ordered Ga<sub>0.5</sub>Al<sub>0.5</sub>N (Pmc2<sub>1</sub>), (130)-oriented surface by r²SCAN+rVV10 -> γ<sub>surf</sub> 2.42 J/m²
C3 Ce2 Ta2 (Cmmm) by r2SCAN -> density 10.93 g/cm^3, energy above the convex hull of competing phases 125 meV atom⁻¹, cohesion energy 7.12 eV per atom, total density of states (TDOS) at E<sub>F</sub> 0.79 per eV per atom
B1 Mn2 (P4/nmm) by r2SCAN -> largest atom-resolved magnetic moment 3.09 Bohr magnetons, saturation magnetic polarisation J<sub>s</sub> 0.00 T, absolute spin polarisation at the Fermi level 0.00 %, energy of the lowest non-ferromagnetic order relative to the ferromagnetic state -104 meV per magnetic atom
Bi4 Pb3 Pd3 (I-43d), (211)-oriented surface by r²SCAN+rVV10 -> γ<sub>surf</sub> 0.62 J/m²
O6 Sn1 Ta3 (P6<sub>3</sub>), neutral O vacancy defect, O-rich by r2SCAN -> defect formation energy 5.38 eV
Ge1 Hf2 In1 Te2 (P-4m2) by r²SCAN+rVV10 -> shear modulus 68 GPa, E 166 GPa
Mg2P2Se6 (C2/m) by HSE06 -> volume 26.9 Å^3/atom; vs lab value: Mg2P2Se6 (R-3): volume 23.91 Å³/atom (diffraction)
Mo3 O12 Sc2 (Ia-3d), H interstitial by derived from the study of a defect (r²SCAN, against HSE06's band edges), and from the study of self-trapping (r²SCAN, with the carrier's self-interaction removed) -> energy to replace an electron hole with H⁺ -1.91 eV
Y6Ge4SiTe (Pmmn) by r2SCAN -> formation energy -1.06 eV per atom
Sc2Ti2O7 (Fd-3m) by r2SCAN -> shear modulus 107 GPa, E 275 GPa
F6 Mg2 Zn1 (P4<sub>2</sub>/mnm), (110)-oriented surface by r2SCAN -> γ<sub>surf</sub> 0.70 J/m²
Cr1 Ni15 O32 Si7 Tl1 (Cm) by r²SCAN+U -> theoretical band-gap energy 2.53 eV
F4 In1 O2 Sb1 (P2/c) by an estimate of the branch point (r²SCAN+rVV10) -> charge neutrality level (CNL) measured from the top of the valence band 2.65 eV
Ca1 Hf3 N5 Sm1 (R3m) by r2SCAN -> incompressibility 205 GPa
SnSiO4 (I41/amd) by r2SCAN -> formation energy -2.30 eV per atom
Cs1 Cu2 Te4 V1 (Pma2), (100)-oriented surface by r2SCAN -> γ<sub>surf</sub> 0.16 J/m²